## Sc₂O₂Se [I4/mmm]
AM05 results
remark: without LO-TO splitting
top zone-centre optical mode: 599 cm-1

## cubic perovskite strontium hafnate
HSEsol results
theoretical smallest valence-to-conduction band gap at the same k-point: 5.585 eV
experimental value: SrHfO3 (Pnma): band gap = 6.1 eV (film, spectroscopic ellipsometry)

## Co₂Ni₂SiGe₃ [Pm], +1.6% (001) biaxial strain, out-of-plane dimension fixed
r2SCAN results
electronic DOS in a window of about ±0.2 eV centered on the Fermi energy: 0.343 states/eV per atom

## K₂PbCuCl₆ [Fm-3m]
MACE-MPA-0 (machine-learned potential) results
cell volume per atom: 28.8 Å^3/atom

## NbS2Cl2 [C2/m]
r2SCAN+D3(BJ) results
remark: doubtful
direction-averaged hole mass mh (harmonic mean): 2.187 m₀

## CoFe [Imma]
PBE results
D_calc: 8.355 g/cc
average nearest-neighbor distance: 2.484 Å
unit-cell edge length a: 4.967 Å
b: 7.394 Å
c lattice constant: 4.969 Å
experimental value: CoFe (phase not stated): density = 8031 kg/m³

## Ca2CoVO6 [Cm]
r2SCAN results
maximum atom-resolved spin moment: 0.000 μB

## Zn7Se2Te5 [R3m]
Stillinger-Weber (force field) results
cell volume per atom: 26.7 Å^3/atom

## Au₂CuSn₃ [R-3c]
SevenNet-0 (machine-learned potential) results
ΔHf: -0.13 eV atom⁻¹

## Gd₂RuAl [P6₃cm]
PBE+U results
maximum atom-resolved spin moment: 7.000 μB

## Hf₃ZrN₂ [Amm2], -1.2% uniaxial strain parallel to [001]
PET-MAD-S 1.6 (machine-learned potential) results
cell volume per atom: 15.4 Å^3/atom

## Rb₃NbO₈ [I-42m], -1.5% equibiaxial strain in (100)
PBE results
me*: 2.24 m₀

## HZO [I4₁/a]
mBJ results
theoretical smallest valence-to-conduction band gap at the same k-point: 5.551 eV

## MnFeCo [P3m1], +2.4% [11-20] uniaxial strain, lateral dimensions fixed
vdW-DF-cx results
remark: doubtful
magnetization M: 0.09 μ_B/atom

## ZrNb₃C₄ [R-3m], +2% equibiaxial strain in (0001)
PBEsol results
cell volume per atom: 11.7 Å^3/atom

## MoReS₃Se [Pm], +3% (001) biaxial strain, out-of-plane dimension fixed
PBE results
electronic DOS in a window of about ±0.4 eV centered on the Fermi energy: 0.457 states/eV per atom

## SrNi₅ [P6/mmm]
r2SCAN+rVV10 results
electronic DOS in a window of about ±0.2 eV centered on the Fermi energy: 0.909 states/eV per atom
DOS spin polarization near EF: -71.35 %
maximum atom-resolved spin moment: 0.571 μB

## Te [Pm-3m], -3% uniaxial strain along [110]
PBEsol results
remark: doubtful
elastic strain energy: 1.235 meV atom⁻¹

## PbSnSTe [C2/m], +1% uniaxial strain parallel to [010]
PET-MAD-S 1.6 (machine-learned potential) results
elastic strain energy: 0.440 meV atom⁻¹
uniaxial stress σ (positive in tension): 0.474 GPa

## rock-salt InN [Fm-3m]
revPBE results
remark: doubtful: the gap is so narrow that the bands may be crossed or inverted
theoretical smallest valence-to-conduction band gap at the same k-point: 0.874 eV
experimental value: InN (P63mc): band gap = 0.7 eV (approximate)

## chromium nitride [I4/mmm], -1.6% uniaxial strain parallel to [110]
PBE results
cell volume per atom: 8.8 Å^3/atom
experimental value: unstrained CrN (Fm-3m): volume = 8.92 Å³/atom (diffraction)

## Lu₂InGaO₆ [P-6m2]
MACE-MPA-0 (machine-learned potential) results
elastic tensor component C44: 84.61 GPa

## In₃NAs₂ [Imm2]
PBEsol results
unit-cell edge length a: 4.020 Å
b: 12.22 Å
c lattice constant: 5.650 Å
D_calc: 6.080 g/cc
average nearest-neighbor distance: 2.325 Å
minimum first-shell distance around As: 2.598 Å

## MnFe₂NiB₂ [Fmm2]
PBEsol results
ΔHf: -0.35 eV atom⁻¹

## Be₂Zn₂S₃Se [P3m1]
HSE06+D3(BJ) results
theoretical VBM–CBM gap: 4.05 eV

## TiMnN [I-4m2]
MACE-MPA-0 (machine-learned potential) results
elastic tensor component C44: 87.50 GPa
Poisson's ratio (Voigt–Reuss–Hill average): 0.166
vL (polycrystal): 5.975 km s⁻¹
vt (polycrystal): 3.782 km s⁻¹
elastic-constant Debye temperature TD: 550.6 K

## MoSeTe [P6₃mc]
PBE+D3(BJ) results
remark: doubtful
εs: 17.6

## tungsten carbide [P6₃mc]
LDA (VWN) results
electronic DOS in a window of about ±0.2 eV centered on the Fermi energy: 0.443 states/eV per atom

## Al₄PAs₂Sb [R3m], +1% uniaxial strain parallel to [0001]
PBEsol results
mean transverse normal strain: -0.214 %

## Mg2HgSeTe2 [I-4m2]
PBEsol results
remark: doubtful
εs: 12.0

## LiPbAs [P42/mmc]
r2SCAN results
ΔHf: -0.27 eV atom⁻¹

## Cd₂Mg₃S₄Te [R3m]
PET-OMat-S (machine-learned potential) results
softest optical mode frequency at q = 0 (negative if unstable): 28.89 cm-1